At the DFT (r2SCAN) level, Ta₂TiAl₉ (Fmmm, no. 69) (remark: doubtful: it includes the strain energy of another functional's geometry) shows a heat of formation of -0.40 eV/atom.

According to PET-OMat-S (machine-learned potential), ordered HgS₀.₃₇₅Se₀.₃₇₅Te₀.₂₅ (P3m1, no. 156) has a heat of formation of -0.14 eV/atom.

According to PBE+D3(BJ), In2O2ClBr (Pmm2) has a heat of formation of -1.43 eV/atom.

According to DFT (PBE), Fe₃PtNi (P4mm, no. 99) (remark: doubtful: it includes the strain energy of another functional's geometry) has a heat of formation of -0.04 eV/atom.

According to DFT (PBEsol), InGaAsP (Pmm2) has a heat of formation of -0.25 eV/atom.

At the LAK level, Mg₂Ni (Fm-3m, no. 225) (remark: doubtful: it includes the strain energy of another functional's geometry) shows a heat of formation of 0.21 eV/atom. In experiments on Mg2Ni (P6222), the formation enthalpy is -36.3 kJ/mol (calorimetry).

According to DFT (PBE), B₅AlN₃Sb₃ (Pm, no. 6) has a heat of formation of 0.25 eV/atom.

At the DFT (PBEsol) level, Cd3Hg3S3TeSe2 (P31m) shows a heat of formation of -0.33 eV/atom.

At the MACE-MPA-0 (machine-learned potential) level, ordered ZnGa₀.₅In₁.₅O₄ (R-3m, no. 166) shows a heat of formation of -1.71 eV/atom.

According to DFT (PBEsol), GePbCSn (Pmm2, no. 25) has a heat of formation of 0.80 eV/atom.

According to DFT (PBEsol), Ta₂AlN₃ (P-6, no. 174) has a heat of formation of -1.04 eV/atom.

According to SevenNet-l3i5 (machine-learned potential), Fe₃Co₅ (Amm2, no. 38) has a heat of formation of -0.07 eV/atom.

According to rev-vdW-DF2, MgSiPAs (R3m, no. 160) has a heat of formation of -0.13 eV/atom.

According to PET-OMAD-S (machine-learned potential), Zr₂VNb₂N₅ (R3m, no. 160) has a heat of formation of -1.47 eV/atom.

At the MACE-MPA-0 (machine-learned potential) level, Fe₅Co₄Mn (P4/mmm, no. 123) shows a heat of formation of -0.02 eV/atom.

At the rev-vdW-DF2 level, beta′-MoO₃ shows a heat of formation of -2.11 eV/atom. Experimentally, MoO3 (orthorhombic, Pnma) has a formation enthalpy of -745 kJ/mol (298 K).

At the DFT (r2SCAN) level, TiPt2Al3 (P-3m1) (remark: doubtful: it includes the strain energy of another functional's geometry) shows a heat of formation of -0.59 eV/atom.

At the rev-vdW-DF2 level, ordered Zr₀.₅Ti₀.₅Se₁.₅Te₀.₅ (P2₁/m, no. 11) shows a heat of formation of -1.11 eV/atom.

According to WC, Zr₃Sn₃N₈ (R3, no. 146) (remark: doubtful: it includes the strain energy of another functional's geometry) has a heat of formation of -0.58 eV/atom.

At the AM05 level, GaInO₃ (R3c, no. 161) shows a heat of formation of -1.70 eV/atom.

At the r²SCAN+rVV10 level, AuAgHg₆ (R-3m, no. 166) (remark: doubtful: it includes the strain energy of another functional's geometry) shows a heat of formation of 0.11 eV/atom.

At the SCAN level, HfSi₅C₆ (P3m1, no. 156) (remark: doubtful: it includes the strain energy of another functional's geometry) shows a heat of formation of -0.24 eV/atom.

According to AM05, ordered SrZr₀.₅Ti₀.₅O₃ (P4/mmm, no. 123) has a heat of formation of -3.29 eV/atom.

At the SCAN level, TaNbAl4 (P2) (remark: doubtful: it includes the strain energy of another functional's geometry) shows a heat of formation of -0.21 eV/atom.

According to PBE+D3(BJ), RbLiSe (F-43m) (remark: doubtful: it includes the strain energy of another functional's geometry) has a heat of formation of -0.86 eV/atom.

According to BLYP, Fe₃CoMn₂ (P3m1, no. 156) (remark: doubtful: it includes the strain energy of another functional's geometry) has a heat of formation of 0.19 eV/atom.

According to PET-MAD-S 1.6 (machine-learned potential), HfSe₂ (Pca2₁, no. 29) (remark: doubtful: it includes the strain energy of another functional's geometry) has a heat of formation of -1.36 eV/atom.

At the DFT (PBE) level, TiRuNiPt (P4mm, no. 99) (remark: doubtful: it includes the strain energy of another functional's geometry) shows a heat of formation of -0.29 eV/atom.

According to DFT (PBEsol), ZrGe₂O (Cmmm, no. 65) has a heat of formation of -0.87 eV/atom.

At the r²SCAN+D3(BJ) level, LiInAuSn (F-43m, no. 216) shows a heat of formation of -0.20 eV/atom.

At the DFT (PBE) level, TaNbO4 (Cmmm) (remark: doubtful: it includes the strain energy of another functional's geometry) shows a heat of formation of -2.67 eV/atom.

At the MACE-MPA-0 (machine-learned potential) level, ordered Sn₀.₅Ge₀.₅S₀.₅Se₀.₅ (Pmc2₁, no. 26) (remark: doubtful: it relaxed to a cell whose proportions differ from the given one's by over 8%) shows a heat of formation of -0.35 eV/atom.